DFT results

| formula | symmetry | case | method | remark | result | experiment |
|---|---|---|---|---|---|---|
| ordered Mg0.5Cd0.5Te | Pmn2_1 | (110)-oriented surface, 11.9 Å film | vdW-DF3-opt1 | doubtful: it includes the strain energy of another functional's geometry | surface energy σ 0.4 J/m² | - |
| Co3Ga3Ge | R-3m | neutral Ge monovacancy (V_{Ge}), 28-atom cell, from the pure elements | r2SCAN+rVV10 | doubtful: it includes the strain energy of another functional's geometry | ΔEf 1.4 eV | - |
| ZnPbF6 | R-3 | (11-20)-oriented surface, 13.1 Å film | PBEsol | - | conduction band minimum below the vacuum level 7.3 eV | - |
| EuIrAl4Si2 | P4/mmm | Mn-on-Ir substitution (Mn_{Ir}), 1 in 4 | r²SCAN | doubtful | N(E) within ~0.4 eV of EF 0.512 states/eV per atom; total spin moment ms of the cell 29.43 μB | - |
| Ir2RhGa4 | I4/mmm | Ag-on-Rh substitution (Ag_{Rh}), 1 in 4 | r²SCAN | - | energy of substitution 2.0 eV | - |
| Sr2HfPtO6 | C2/m | neutral O self-interstitial (O_{i}), 30-atom cell | HSE06 | - | calculated largest energy gap near the Fermi level 3.627 eV; calculated electronic gap between occupied and empty levels 3.627 eV | - |
| ordered GeS0.25Se0.75 | P2_1/m | - | HSE06 | - | calculated energy gap 1.5 eV | GeS0.25Se0.75 (alloy, Pnma): band gap = 1.27 eV (nanostructure, diffuse reflectance) |
| ScAg3As2O7N | Cm | far pair | r2SCAN+rVV10 | - | total spin moment ms of the cell 2 μB; largest atomic spin magnetic moment 0.630 μB | - |